According to r²SCAN, MgZr2O5 [No. 63] has an enthalpy of formation of -3.5 eV atom⁻¹.
As measured, ThSiO4 (P21/c) has a formation enthalpy of -2111 kJ/mol (by oxide melt solution calorimetry). According to r2SCAN+rVV10, ThSiO4 [P21/c] has an enthalpy of formation of -3.7 eV atom⁻¹.
According to r²SCAN, Sc5Zr3N8 [No. 166] has an enthalpy of formation of -2.1 eV atom⁻¹.
According to r²SCAN, InAlSb2 [No. 115] has an enthalpy of formation of -0.3 eV atom⁻¹.
According to r²SCAN, ThCr2B6 [No. 71] has an enthalpy of formation of -0.6 eV atom⁻¹.
At the r²SCAN level, YThN2 [No. 123] shows an enthalpy of formation of -1.8 eV atom⁻¹.
According to r²SCAN, Ca16Zr9Ta7O41N7 [P1] has an enthalpy of formation of -3.1 eV atom⁻¹.
At the r²SCAN level, Zr4Co2In4Sn [P2/m] shows an enthalpy of formation of -0.4 eV atom⁻¹.
According to r²SCAN, Mg3Ag2 [No. 139] has an enthalpy of formation of -0.2 eV atom⁻¹.
According to r2SCAN+rVV10, La5Sb4Te [No. 71] has an enthalpy of formation of -1.6 eV atom⁻¹.
According to r²SCAN, Ho2Ir2Zn [No. 71] has an enthalpy of formation of -0.9 eV atom⁻¹.
According to r2SCAN+rVV10, IrGeAs [P21/c] has an enthalpy of formation of -0.4 eV atom⁻¹.
At the r²SCAN level, Ba2LaCu2TaO8 [P4/mmm] shows an enthalpy of formation of -2.7 eV atom⁻¹.
At the r²SCAN level, Ba2Ge5Si3O18 [No. 174] shows an enthalpy of formation of -2.5 eV atom⁻¹.
At the r²SCAN level, VMnCoGa [No. 216] (spin polarisation off) shows an enthalpy of formation of -0.2 eV atom⁻¹.
At the r²SCAN level, Ti4AlBN2 [P63/mmc] shows an enthalpy of formation of -1.3 eV atom⁻¹.